At the PBE level, LiI (Fm-3m) (+1.5% biaxial strain in the (001) plane, other dimensions held) (remark: doubtful: the result may owe much to the strain of another method's geometry) shows an electron effective mass of 0.57 m_e. At the PBEsol level, B19 WIr ((001) biaxial strain, ε = +1.5%) shows a resistivity at 300 K of 11.5 μΩ cm. According to PET-OMAD-S (machine-learned potential), HfNiGe (F-43m) has a shear modulus (Hill average) of 72.99 GPa, a Young's modulus (Hill average) of 187.7 GPa, an elastic constant C11 of 246.1 GPa, an elastic constant C12 of 96.29 GPa, an elastic constant C44 of 71.74 GPa and a Poisson's ratio (Hill average) of 0.286. According to r2SCAN, Ti2CAl MAX phase (P63/mmc, hexagonal) has a volume of 13.9 Å³/atom. According to PBEsol, Li2PtAl (F-43m, cubic) has a lattice constant a of 5.993 Å, a density of 7.280 g/cm³ and a mean distance to the nearest neighbour of 2.595 Å. Experimentally, Li2PtAl (F-43m) has a = 5.996 Å (diffraction). At the PBE level, 3C-silicon carbide shows a hole mass (harmonic mean over directions) of 0.494 m_e. As measured, SiC (F-43m) has a hole mass of 0.45 m_e (3C). According to PET-OMAD-S (machine-learned potential), ordered Ga0.5Al0.5Sb (R3m, rhombohedral) has a shear modulus (Hill average) of 27.72 GPa, a Young's modulus (Hill average) of 69.73 GPa, an elastic constant C11 of 90.13 GPa, an elastic constant C12 of 29.50 GPa, an elastic constant C13 of 23.82 GPa and an elastic constant C33 of 97.52 GPa. At the PBE level, AlB2-type magnesium diboride ((11-20) biaxial strain, ε = -1.6%) shows a volume of 9.3 Å³/atom. In experiments on unstrained MgB2 (P6/mmm), the volume is 9.68 Å³/atom (diffraction). According to SevenNet-l3i5+D3(BJ) (machine-learned potential), NaCl-type strontium selenide has a volume of 30.1 Å³/atom. Experimentally, it has a volume of 30.23 Å³/atom (diffraction). At the PBEsol level, rock-salt TiC (Fm-3m) shows a volume of 9.9 Å³/atom. As measured, it has a volume of 10.13 Å³/atom (diffraction). According to PET-OMat-S (machine-learned potential), half-Heusler HfNiSi (at a pressure of 2 GPa) (remark: without LO-TO splitting) has a highest zone-center phonon of 312 cm-1. According to PBEsol, half-Heusler MgCuSn has a lattice constant a of 6.156 Å, a density of 5.882 g/cm³ and a mean distance to the nearest neighbour of 2.665 Å. Measurements on MgCuSn (F-43m) find a = 6.26 Å (CaF2 type). According to PET-OMAD-S (machine-learned potential), AgBiTe2 (R-3m) has a shear modulus (Hill average) of 18.16 GPa, a Young's modulus (Hill average) of 48.63 GPa, an elastic constant C11 of 76.99 GPa, an elastic constant C12 of 35.35 GPa, an elastic constant C13 of 42.96 GPa and an elastic constant C33 of 58.69 GPa. According to r2SCAN, AlMoC2 (P-6m2) has a resistivity at 300 K of 10.9 μΩ cm. According to GFN1-xTB (tight binding), alpha-tin (Fd-3m, cubic) (uniaxial strain ∥ [111]: -1%) has an energy relative to the unstrained cell of 0.815 meV/atom and a uniaxial stress, positive in tension of -0.710 GPa. According to PW91, RuTi (Pm-3m, cubic) (lattice parameters set to RuAl values) has an elastic Debye temperature of 525.6 K. According to PET-MAD-S 1.6 (machine-learned potential), YGa2 (P6/mmm, hexagonal) has a volume of 20.7 Å³/atom. In the lab, it shows a volume of 21.05 Å³/atom (diffraction). At the LDA level, NbMo2 (I4/mmm, tetragonal) shows a formation energy of -0.10 eV/atom. At the r2SCAN level, WVC2 (P-6m2, hexagonal) shows a resistivity times mean free path, ρλ (in the basal plane) of 14.35 10⁻¹⁶ Ω m² and a resistivity times mean free path, ρλ (along c) of 4.560 10⁻¹⁶ Ω m². At the mBJ level, MgSiS3 (R-3, rhombohedral) shows a hole mass (harmonic mean over directions) of 0.806 m_e. At the PBE+D2 level, ScAl2N3 (P3m1) (+3% uniaxial strain along [0001], other dimensions held) shows an electron effective mass of 1.32 m_e. According to HSE06, ordered In0.25Al0.75P (P-4m2, tetragonal) (lattice parameters set to InGa3P4 values) has a calculated smallest direct gap of 2.269 eV. According to PET-OMAD-S (machine-learned potential), YPtSb (F-43m) has a formation energy of -1.23 eV/atom. According to r2SCAN, Cs2AgSbCl6 double perovskite (Fm-3m) (+1.2% biaxial strain in the (111) plane) has a hole mass (harmonic mean over directions) of 0.415 m_e, an energy relative to the unstrained cell of 0.890 meV/atom and a mean in-plane stress, positive in tension of 0.468 GPa.